1. TiV2 (I4/mmm): HSE06 lowest optical phonon at the zone centre (negative if imaginary) 162.5 cm⁻¹
2. trigonal BaSi2 (P-3m1), +1.5% biaxial strain in the (0001) plane: HSE06 volume 25.9 Å³/atom; vs measured: unstrained BaSi2 (P-3m1): volume 25.20 Å³/atom (diffraction)
3. CuCd2InSe4 (Cm), +2% biaxial strain in the (010) plane, other dimensions held: GGA-PBEsol energy relative to the unstrained cell 7.755 meV/atom, mean in-plane stress, positive in tension 2.289 GPa
4. Cu2GeS2Se (Imm2): HSE06 volume 19.7 Å³/atom
5. Ba3In2O6 (I4/mmm), -1% biaxial strain in the (110) plane: GGA-PBEsol (remark: without LO-TO splitting) top optical phonon 575 cm-1
6. Lu2Mn3NiSi4 (C222): LDA (remark: doubtful: it includes the strain energy of another functional's geometry) energy of formation -0.66 eV/atom
7. CdSnSe2 (P4/mmm): SCAN energy of formation -0.45 eV/atom
8. La2Pd2O5 (P42/m), +1.5% shear strain between [001] and [110]: r²SCAN lowest optical phonon at the zone centre (negative if imaginary) 97.37 cm⁻¹, mean electronic relative permittivity 6.573, long-wavelength refractive index (mean over directions) 2.564
9. RbTaSCl4 (C2): LDA volume 24.5 Å³/atom
10. ZrSnS4 (P2/m): SOGGA calculated band gap 0.00 eV
11. Hg2SnSiP4 (I-4): GGA-PBEsol hole mass (harmonic mean over directions) 0.142 m_e, shear modulus (Hill average) 35.53 GPa, Young's modulus (Hill average) 91.97 GPa, elastic constant C11 106.9 GPa, elastic constant C12 57.22 GPa
12. Ca3PbGa4O10 (P1): r²SCAN volume 12.5 Å³/atom
13. TaNb5S6 (P-31m), +3% biaxial strain in the (0001) plane: r²SCAN (remark: without LO-TO splitting) top optical phonon 362 cm-1
14. Cu2IrZn (P4/mmm): r²SCAN volume 12.6 Å³/atom
15. Cu3ScAl2O6 (C2/m): PBE0 (remark: doubtful: it includes the strain energy of another functional's geometry) energy of mixing from CuAlO2 and CuScO2 in the R-3m structure 35.85 meV/atom
16. Ga3BP4 (Amm2): PET-MAD-S 1.6 (machine-learned potential) energy of formation -0.35 eV/atom
17. BaCa2Bi2 (P-3m1): GGA-PBEsol mean electron mass 0.47 m_e
18. MnCo5Pd2 (I4/mmm): HSE06 volume 13.3 Å³/atom
19. AgIr7 (P4/mmm), -1.5% biaxial strain in the (110) plane: GFN1-xTB (tight binding) lowest optical phonon at the zone centre (negative if imaginary) 30.26 cm⁻¹
20. HfNb5Au2 (P-4m2): GGA-PBEsol density of states within about 0.4 eV of the Fermi level 1.028 states/eV per atom, shear modulus (Hill average) 72.63 GPa, Young's modulus (Hill average) 193.1 GPa, highest zone-centre vibration of the computed cell 250.3 cm⁻¹, energy of mixing from Nb3Au and Hf3Au in the Pm-3n structure -11.99 meV/atom, Poisson's ratio (Hill average) 0.330
21. TiZr2Se3S3 (P1), on the lattice of HfZr2Se3S3: HISS calculated smallest direct gap 1.952 eV
22. CaYS2 (P4/mmm): LAK density of states within about 0.2 eV of the Fermi level 0.279 states/eV per atom, mean Fermi velocity 8.090 10⁵ m/s
23. Nb5Ta (C2/m): LDA density of states within about 0.2 eV of the Fermi level 1.498 states/eV per atom
24. HfIrCu (Cmcm), -1.6% biaxial strain in the (010) plane: GGA-PBEsol density of states within about 0.2 eV of the Fermi level 0.548 states/eV per atom, energy relative to the unstrained cell 7.726 meV/atom, mean in-plane stress, positive in tension -5.015 GPa
25. In2SbSe (P4/mmm), on the lattice of In2SbTe: GGA-PBEsol (remark: without LO-TO splitting) top optical phonon 134 cm-1
26. layered LiMoO2 (R-3m), at 6 GPa: GGA-PBEsol lowest optical phonon at the zone centre (negative if imaginary) 292.4 cm⁻¹
27. TaIrZn (Imm2), on the lattice of TaIrAu: HSE06 calculated band gap 0.00 eV
28. ZrTi2PdO (I4/mcm): r²SCAN phonon-limited resistivity at 300 K 64.8 μΩ cm
29. MgIn2SnO6 (P-3m1): rVV10 bulk modulus 105 GPa
30. HfMoSi (Fmmm): PET-OMAD-S (machine-learned potential) bulk modulus 174 GPa
31. Pb2Zn2S3Te (P3m1): GGA-PBEsol volume 27.3 Å³/atom
32. Ga2AlP2As (P3m1), +2.4% biaxial strain in the (0001) plane: r²SCAN energy relative to the unstrained cell 13.61 meV/atom, mean in-plane stress, positive in tension 4.234 GPa